| compound | space group | system | experiment | method | remark | theoretical band gap [eV] |
|---|---|---|---|---|---|---|
| Mo5Ge3 | I4/mcm | - | band gap = 0 eV (metallic, no gap) | HISS | - | 0.00 |
| P2Te3 | C2/m | - | - | HSE06+D3(BJ) | doubtful | 0.24 |
| MgLaIrGe2 | F222 | I-4m2 ordered phase | - | HSE06 | - | 0.00 |
| RuO4 | C2/c | uniaxial strain ε = +0.75% along [100] | - | HSE06+D3(BJ) | - | 3.50 |
| Ca2CO4 | Pnma | lattice parameters set to Ca2SiO4 values | - | HSE06 | - | 4.90 |
| ordered BaAl0.5Ga0.5SnH | P3m1 | - | - | PBEsol | - | 0.53 |
| ordered Mg0.4Cd0.6S0.8Se0.2 | I-4m2 | lattice parameters set to Mg2Zn3S4Se values | - | TASK | - | 3.71 |
| CoSn4 | P4/nbm | -0.5% biaxial strain in the (001) plane | - | HISS | - | 0.00 |
| NaMg3CdP3 | Pmm2 | - | - | HSE06 | - | 1.23 |
| AgF | - | two-dimensional crystal, in-plane ε_xx = ε_yy = -2% | - | HSE06 | - | 1.48 |
| MgSc2Se4 | P-42m | - | MgSc2Se4 (Fd-3m): optical gap = 2.3 eV (a weak edge, below a stronger one near 2.8 eV, at 295 K, from a Tauc plot of absorption, on a powder) | HSE06 | - | 3.18 |
| Ba2MgN6C6O6 | R-3 | - | - | LMBJ | - | 5.74 |
| ordered Ba0.5Sr0.5Co2P4 | P4/mmm | +3% equibiaxial strain in (001) | - | optB86b-vdW | - | 0.00 |
| InGaAlN3 | I4mm | - | - | SCAN | - | 0.42 |
| HgInTeI | P3m1 | +1.6% equibiaxial strain in (0001) | - | DD-RSH-CAM | - | 1.40 |
| Ir3CuAl4 | I4/mmm | I4/mmm-type order, 42% pairs of dissimilar atoms | - | r2SCAN | - | 0.00 |
| TeSe3O | P1 | -1.5% biaxial strain in the (001) plane | - | DD-r2SCANH | - | 1.56 |
| NaZnPbSb | F-43m | - | - | vdW-DF3-opt2 | - | 0.00 |
| NbAs | I41md | - | band gap = 0 eV (metallic, no gap) | rVV10 | - | 0.00 |
| Au6Sn5 | C2/c | +1.5% equibiaxial strain in (001) | - | HSE06 | - | 0.00 |
| Se2Br | C2/m | - | - | B1WC | - | 1.11 |
| LuF3 | P63/mmc | on the lattice of NpF3 | - | HSE06 | - | 8.36 |
| CdInGaGeN4 | I-4 | uniaxial strain ε = -3% along [100] | - | LDA | - | 0.74 |
| Ag2GeSiTe4 | Fmm2 | +2% uniaxial strain along [001], other dimensions held | - | HSE06 | - | 0.63 |